Simulation summary

In2MoO6 (space group I-42m); HSE06; calculated smallest direct gap: 4.020 eV; shear modulus (Hill average): 49.88 GPa; Young's modulus (Hill average): 134.9 GPa; elastic constant C11: 191.4 GPa; elastic constant C12: 145.9 GPa; elastic constant C13: 112.3 GPa
rhombohedral sodium lanthanum zirconium oxide NaLaZr2O6 (space group R3, No. 146), -2.25% uniaxial strain along [1-100]; revTPSS; calculated smallest direct gap: 4.161 eV
Mg2HgS2Te (space group I-4m2), on the lattice of Cd2HgS2Te; PBEsol+SOC; calculated smallest direct gap: 0.700 eV
ordered ZrS1.5Se0.5, 2D sheet; HSEsol; calculated smallest direct gap: 1.635 eV
orthorhombic ordered Ge0.5Si0.5O2 (space group C222_1, No. 20), +0.5% biaxial strain in the (010) plane; GLLB-SC; calculated smallest direct gap: 7.718 eV
tetragonal BaCu2GeS4 (space group I-42m, No. 121); PBEsol+D3(BJ); calculated smallest direct gap: 0.575 eV; vs experimental value: BaCu2GeS4 (P3121): band gap 2.49 eV (UV-vis diffuse reflectance)
C5H5Br2N (space group Pca21), at 3 GPa; GW (G0W0 from r²SCAN); calculated smallest direct gap: 4.708 eV
tetragonal copper molybdenum telluride Cu2MoTe4 (space group I-42m, No. 121); HSE06; calculated smallest direct gap: 0.903 eV
TaAs2PO10 (space group Fmmm), at 8 GPa; HSE06@PBE; calculated smallest direct gap: 3.170 eV
orthorhombic ordered In0.4Ga0.6P (space group Imm2, No. 44), +0.8% biaxial strain in the (100) plane; DD-RSH-CAM; calculated smallest direct gap: 1.792 eV; vs experimental value: In0.4Ga0.6P (alloy, F-43m): optical gap 1.85 eV (continuous film 3-3.5 nm thick on GaP(111), made by In ion implantation and annealing, optical absorption edge extrapolation)
ZnK2CdF6 (space group P4/mmm), at 3 GPa; B1WC; calculated smallest direct gap: 6.823 eV
orthorhombic lutetium gallium oxide LuGaO3 (space group Imma, No. 74); HSE03; calculated smallest direct gap: 5.106 eV
rhombohedral barium aluminum zirconium oxide BaAl2ZrO6 (space group R32, No. 155), at 6 GPa; HSE06@PBE; calculated smallest direct gap: 5.035 eV
C5H12N2S (space group P21/c); HSE06+D3(BJ); calculated smallest direct gap: 5.160 eV; hole mass (harmonic mean over directions): 3.467 m_e
C18H10Cl2O2S2 (space group P-1); HSE06+D3; calculated smallest direct gap: 2.076 eV; vs experimental value: optical gap 2.08 eV (295 K, optical spectroscopy)
K2NiF4-type Ca2GeO4, +1.5% uniaxial strain along [110], other dimensions held; PBEsol; calculated smallest direct gap: 3.609 eV
orthorhombic Mg3P2O8 (space group Cmce, No. 64), +1% biaxial strain in the (001) plane; HSE06; calculated smallest direct gap: 7.353 eV
rhombohedral YGaCO (space group R-3m, No. 166); HSE06; calculated smallest direct gap: 2.610 eV
trigonal Cd3ZnSSe3 (space group P3m1, No. 156); HSE06; calculated smallest direct gap: 1.569 eV
orthorhombic ordered Hg0.75Mg0.25S (space group Amm2, No. 38), +2.4% shear strain between [001] and [010]; PBEsol (remark: doubtful: the gap is so narrow that the bands may be crossed or inverted); calculated smallest direct gap: 0.075 eV
monoclinic KSbI4 (space group C2/m, No. 12), +0.75% biaxial strain in the (100) plane; HSE06+D3; calculated smallest direct gap: 2.204 eV; energy relative to the unstrained cell: 0.311 meV/atom; mean in-plane stress, positive in tension: 0.158 GPa
Zn2Cd2SSe2Te (space group Amm2); v2-sregTM; calculated smallest direct gap: 0.660 eV
LaYO2Te (space group I4mm), -2.4% biaxial strain in the (001) plane, other dimensions held; PBEsol; calculated smallest direct gap: 2.124 eV
rhombohedral Tl3WO3F3 (space group R3, No. 146), at 8 GPa; PBEsol; calculated smallest direct gap: 2.634 eV